{"compound": "NiAs-type titanium(II) sulfide", "method": "r2SCAN+SOC", "density of states within about 0.4 eV of the Fermi level [states/eV per atom]": 0.611}
{"compound": "CoMnP", "space_group": "#189", "method": "LDA", "density of states within about 0.4 eV of the Fermi level [states/eV per atom]": 0.784, "spin polarisation near the Fermi level [%]": -21.83, "largest spin moment on one atom [μB]": 2.490}
{"compound": "TaTiO4", "space_group": "#109", "method": "PBE", "density of states within about 0.4 eV of the Fermi level [states/eV per atom]": 0.451, "spin polarisation near the Fermi level [%]": 64.36, "largest spin moment on one atom [μB]": 0.534}
{"compound": "1T-chromium ditelluride", "space_group": "#164", "system": "point defect Br_Te, substitution level 1/18", "method": "LDA", "density of states within about 0.4 eV of the Fermi level [states/eV per atom]": 0.502, "spin polarisation near the Fermi level [%]": 47.42, "net spin moment of the cell [μB]": 22.4, "largest spin moment on one atom [μB]": 3.198}
{"compound": "SnZrSTe3", "system": "2D slab", "method": "LDA", "density of states within about 0.4 eV of the Fermi level [states/eV per atom]": 0.321}
{"compound": "copper", "system": "neutral point defect O_i, calculated in a cell of 27 atoms", "method": "PBE", "density of states within about 0.4 eV of the Fermi level [states/eV per atom]": 0.284}
{"compound": "Co3Ge2S2", "space_group": "#166", "method": "PBEsol", "density of states within about 0.4 eV of the Fermi level [states/eV per atom]": 0.560, "spin polarisation near the Fermi level [%]": 6.68, "largest spin moment on one atom [μB]": 0.143}
{"compound": "AlB2-type yttrium diboride", "space_group": "#191", "system": "point defect C_B, x_C = 25%", "method": "TPSS", "density of states within about 0.4 eV of the Fermi level [states/eV per atom]": 0.251}
{"compound": "monostrontium ruthenate", "space_group": "#140", "method": "PBEsol", "density of states within about 0.4 eV of the Fermi level [states/eV per atom]": 0.577, "spin polarisation near the Fermi level [%]": -16.56, "largest spin moment on one atom [μB]": 1.093, "measured": "SrRuO3 (perovskite, Pnma): ordered moment = 1.4 μB (for Ru, neutron diffraction)"}
{"compound": "Os3LuB2", "space_group": "#191", "system": "point defect Al_B, substitution level 1/12", "method": "r2SCAN", "density of states within about 0.4 eV of the Fermi level [states/eV per atom]": 0.564}
{"compound": "Sn3Ag12Sb", "space_group": "#25", "method": "r2SCAN+rVV10", "density of states within about 0.4 eV of the Fermi level [states/eV per atom]": 0.244}
{"compound": "L12 Ag3Au", "system": "point defect Pt_Au, substitution level 1/8", "method": "r2SCAN", "density of states within about 0.4 eV of the Fermi level [states/eV per atom]": 0.245}
{"compound": "AlCr2B2 MAB phase", "system": "point defect Zn_Al, substitution level 1/5", "method": "revTPSS", "density of states within about 0.4 eV of the Fermi level [states/eV per atom]": 0.593}
{"compound": "Ag5Pb2O6", "space_group": "P-31m", "system": "Ga substituting for Pb, 1 in 4", "method": "r2SCAN", "density of states within about 0.4 eV of the Fermi level [states/eV per atom]": 0.062}
{"compound": "PtRh", "space_group": "#166", "method": "rSCAN", "density of states within about 0.4 eV of the Fermi level [states/eV per atom]": 1.498}
{"compound": "Mo2W2NbC5", "space_group": "#156", "system": "neutral point defect V_C (next to 6 Mo), calculated in a cell of 40 atoms", "method": "r2SCAN", "density of states within about 0.4 eV of the Fermi level [states/eV per atom]": 0.310}
{"compound": "Se", "space_group": "Pm-3m", "system": "I substituting for Se, 1 in 64", "method": "r2SCAN", "density of states within about 0.4 eV of the Fermi level [states/eV per atom]": 0.499}
{"compound": "Bi2Rh3S2", "space_group": "#12", "system": "point defect Sn_Bi (site 1 of 2), x_Sn = 12.5%", "method": "vdW-DF", "density of states within about 0.4 eV of the Fermi level [states/eV per atom]": 0.568}
{"compound": "Al4NAs2Sb", "space_group": "#25", "system": "point defect Si_As (site 1 of 2), substitution level 1/8", "method": "r2SCAN", "density of states within about 0.4 eV of the Fermi level [states/eV per atom]": 0.105}
{"compound": "V4ScN5", "space_group": "#123", "method": "LDA", "density of states within about 0.4 eV of the Fermi level [states/eV per atom]": 0.642}
{"compound": "MoTiN", "space_group": "#15", "system": "point defect C_N, substitution level 1/10", "method": "PBEsol", "density of states within about 0.4 eV of the Fermi level [states/eV per atom]": 0.593}
{"compound": "MoTiS3Te", "space_group": "#156", "method": "vdW-DF2", "density of states within about 0.4 eV of the Fermi level [states/eV per atom]": 0.379, "largest spin moment on one atom [μB]": 0.072}
{"compound": "Co7Rh3", "space_group": "#156", "method": "r2SCAN", "density of states within about 0.4 eV of the Fermi level [states/eV per atom]": 0.933, "spin polarisation near the Fermi level [%]": -41.95, "largest spin moment on one atom [μB]": 2.107}
{"compound": "ReWO6", "space_group": "#51", "system": "point defect N_O (site 5 of 5), substitution level 1/24", "method": "r2SCAN", "density of states within about 0.4 eV of the Fermi level [states/eV per atom]": 0.135}
{"compound": "Ga5PN3As", "space_group": "#8", "method": "PBE", "density of states within about 0.4 eV of the Fermi level [states/eV per atom]": 0.039, "energy of mixing from Ga5P4As and Ga5N4As in the Cm structure [meV/atom]": 78.18}
{"compound": "MoPtTe4", "space_group": "#187", "method": "rev-vdW-DF2", "density of states within about 0.4 eV of the Fermi level [states/eV per atom]": 0.452}
{"compound": "WHfO5", "space_group": "#6", "system": "neutral point defect V_O (site 3 of 5), calculated in a cell of 28 atoms", "method": "PBEsol", "density of states within about 0.4 eV of the Fermi level [states/eV per atom]": 0.168}
{"compound": "WNbSe4", "space_group": "#187", "method": "r2SCAN+D3(BJ)", "density of states within about 0.4 eV of the Fermi level [states/eV per atom]": 0.375}
{"compound": "AlB2-type chromium diboride", "method": "PBEsol", "density of states within about 0.4 eV of the Fermi level [states/eV per atom]": 0.678, "largest spin moment on one atom [μB]": 1.130, "measured": "ordered moment = 0.5 μB (hexagonal C32 (AlB2-type), single crystal, for Cr, neutron scattering)"}
{"compound": "BaNa4K", "space_group": "#187", "system": "neutral point defect Na_K, calculated in a cell of 36 atoms", "method": "PBEsol", "density of states within about 0.4 eV of the Fermi level [states/eV per atom]": 0.753}
{"compound": "WNbS2Te2", "system": "2D slab", "method": "PBEsol", "density of states within about 0.4 eV of the Fermi level [states/eV per atom]": 0.660}
{"compound": "Pt2Sr", "space_group": "#227", "system": "neutral point defect V_Sr, calculated in a cell of 24 atoms", "method": "PBEsol", "density of states within about 0.4 eV of the Fermi level [states/eV per atom]": 0.501}